| compound | space group | case | theory | volume [Å³ per atom] | measured |
|---|---|---|---|---|---|
| N2NbZr | P4/mmm | +0.5% (001) biaxial strain | PBEsol | 11.2 | - |
| CaTaTe3 | P63/mmc | - | PBEsol | 29.1 | - |
| MgO | Pm-3n | -1% (001) biaxial strain | PBE | 14.6 | unstrained MgO (Fm-3m): volume 9.28 Å³/atom (77 K, diffraction) |
| CrNaO2 | C2/m | - | r²SCAN+rVV10 | 10.0 | - |
| CrO3 | Ama2 | uniaxial [001] strain of +1.5% | LDA | 13.2 | unstrained CrO3 (Ama2): volume 14.71 Å³/atom (diffraction) |
| CuSi4 | Ccce | - | PBEsol | 14.3 | - |
| Ca2HfS6Zr | R3 | - | PET-OMAD-S (machine-learned potential) | 23.0 | - |
| CuAl2SiO6 | P-6m2 | at 3 GPa | revPBE | 10.4 | - |
| Nb2Pd3Se8 | Pbam | - | r2SCAN | 23.5 | - |
| BiIn4Sb3 | P-4m2 | - | PBE | 37.5 | - |
| HfTi2N3 | I4/mmm | - | PBE | 10.5 | - |
| Ag6InSn | P4/mmm | +1% (100) biaxial strain | PBE | 19.3 | - |